| Crystal | Space group | Case | Functional | Computed band gap [eV] | lab value |
|---|---|---|---|---|---|
| Cs2InCrI6 | Fm-3m, cubic | - | HSE | 0.92 | - |
| Co2UO6 | P-31m, trigonal | - | HSE | 2.48 | - |
| SrO | P-6m2, hexagonal | - | HSE | 4.33 | SrO (Fm-3m): band gap = 5.8 eV |
| Sc2ZrS4 | P4/mmm | - | r²SCAN | 0.00 | - |
| SrNiGe3 | I4mm, tetragonal | - | r²SCAN | 0.00 | - |
| Cs2Sb2B2O7 | P-3m1, trigonal | - | r²SCAN+rVV10 | 3.36 | - |
| ordered ZrSe1.5S0.5 | Pm, monoclinic | - | HSE06+D3 | 0.71 | - |
| CsRbPdC2 | P3m1, trigonal | start: r²SCAN | GW (G0W0@r²SCAN) | 2.77 | - |
| Li5Al6H2F2 | R-3m, rhombohedral | - | r²SCAN+rVV10 | 0.00 | - |
| cubic K2PtI6 | - | - | HSE | 0.96 | K2PtI6 (P4/mnc): optical gap = 1.36 eV (powder) |
| Ba3CuZnSb3 | P-6, hexagonal | - | r²SCAN | 0.24 | - |
| Li2PtF | P6_3/mmc, hexagonal | - | r²SCAN+rVV10 | 0.00 | - |